Calculated properties

[DFT-HSE06] tetragonal In5P4As in I-4: calculated band gap = 1.3 eV
[MS2] hexagonal CrSe (chromium(II) selenide) in P63/mmc (remark: not the ground state): net magnetic moment = 1.7 μB/atom
[DFT-PBEsol] monoclinic MgZnW2O8 in P2, uniaxial strain ∥ [001]: +1.2%: mean electron effective mass = 1.93 m_e
[PET-OMat-S (machine-learned potential)] orthorhombic Ti4RhAl7 in Pmmm (remark: without LO-TO splitting): highest zone-center phonon frequency = 352 cm-1
[DFT-PBEsol] orthorhombic Ti4PtAl7 in Pmmm: volume = 16 Å³/atom
[PET-MAD-S 1.6 (machine-learned potential)] hexagonal Pd2In in P63/mmc: elastic constant C44 = 18.84 GPa, Poisson's ratio (Hill average) = 0.388, longitudinal speed of sound in a polycrystal = 3.984 km/s, transverse speed of sound in a polycrystal = 1.703 km/s, elastic Debye temperature = 224.0 K
[vdW-DF2] BiCrS2Br2 in Pmm2: net magnetic moment = 0.5 μB/atom
[DFT-PBEsol] tetragonal KCuVN2 in P-4m2: density of states within about 0.2 eV of the Fermi level = 0.418 states/eV per atom, spin polarisation near the Fermi level = 34.79 %, largest spin moment on one atom = 0.813 μB
[DFT-PBEsol] rhombohedral InGaAl2P4 in R3m, uniaxial strain ∥ [0001]: +1.5%: volume = 22 Å³/atom
[DFT-PBE] trigonal BAlPSb in P3m1: lowest optical phonon at the zone centre (negative if imaginary) = 89.71 cm⁻¹
[PET-MAD-S 1.6 (machine-learned potential)] rhombohedral CsSrF3 (cesium strontium fluoride) in R-3c: volume = 22 Å³/atom
[DFT-PBEsol] PbHf2SiO8 in Pm: hole mass (harmonic mean over directions) = 2.008 m_e
[DFT-PBEsol] orthorhombic Ba2SrTi3O9 in Cmm2, ε_biax = -2.4% in the (010) plane: lattice constant a = 5.444 Å, lattice constant b = 16.95 Å, lattice constant c = 3.902 Å, density = 5.994 g/cm³, mean distance to the nearest neighbour = 2.102 Å, shortest distance from O to its first shell of neighbours = 1.932 Å
[DFT-PBE] chalcopyrite LiInTe2 in I-42d: formation energy = -0.6 eV/atom
[DFT-PBE] SnSSe, freestanding sheet, strained +2.4% along both in-plane axes: calculated band gap = 1.1 eV
[HSE06@PBE] orthorhombic SnWO5 in Pmm2: calculated band gap = 2.1 eV
[DFT-r2SCAN] trigonal Ge3As4 in P31c: lowest optical phonon at the zone centre (negative if imaginary) = 46.24 cm⁻¹
[DFT-r2SCAN] NaCl-type strontium sulfide, at 4.5 gigapascals: volume = 26 Å³/atom; vs observed: SrS (Fm-3m) at ambient pressure: volume = 27.14 Å³/atom (diffraction)
[DFT-PBEsol] monoclinic Cr4ZrMo3N8 in Cm: calculated band gap = 0.0 eV
[PBE+D3(BJ)] layered perovskite LiLaTiO4, ε_biax = -2.25% in the (001) plane: calculated band gap = 2.3 eV
[SevenNet-l3i5 (machine-learned potential)] tetragonal BaCaAs in I4/mmm: formation energy = -0.8 eV/atom
[DFT-PBEsol] orthorhombic Fe4O3F5 in Amm2: net magnetic moment = 0.0 μB/atom
[DFT (LDA)] rhombohedral GeSi7 in R3m: volume = 20 Å³/atom
[DFT-PBEsol] tetragonal Nb2RuCo in P4/mmm (remark: not the ground state): bulk modulus = 227 GPa
[DFT-PBEsol] tetragonal Sr2TiZrO6 in P4/mmm: volume = 13 Å³/atom
[DFT-PBEsol] InGa4AlN6 in Cm: lattice constant a = 16.84 Å, lattice constant b = 3.221 Å, lattice constant c = 5.241 Å, density = 5.897 g/cm³, mean distance to the nearest neighbour = 1.941 Å, β of the conventional cell = 90.08 °
[Stillinger-Weber (force field)] trigonal Cd2HgS2Se in P3m1, (0001) biaxial strain, ε∥ = +1.6%, ε⊥ = 0: energy relative to the unstrained cell = 5.640 meV/atom, mean in-plane stress, positive in tension = 2.123 GPa
[GFN1-xTB (tight binding)] monoclinic Ti2VCN2 in C2/m, C2/m ordering: volume = 9 Å³/atom
[DFT-r2SCAN] Mg3Sb in Pm-3m: formation energy = -0.2 eV/atom
[DFT-PBE] trigonal PtNiAl in P3m1: density = 11.29 g/cm³, mean distance to the nearest neighbour = 2.493 Å, lattice constant a = 2.809 Å, lattice constant c = 6.043 Å, mean distance from the Ni site to its 12 nearest neighbours = 2.694 Å
[HSE06@PBE] orthorhombic Al3PAs2 in Imm2, uniaxial strain ∥ [010]: -1%: calculated smallest direct gap = 2.287 eV
[PET-OMAD-S (machine-learned potential)] orthorhombic ZrTiC2 in Pmmn (remark: doubtful: it relaxed to a cell whose proportions differ from the given one's by over 8%): volume = 11 Å³/atom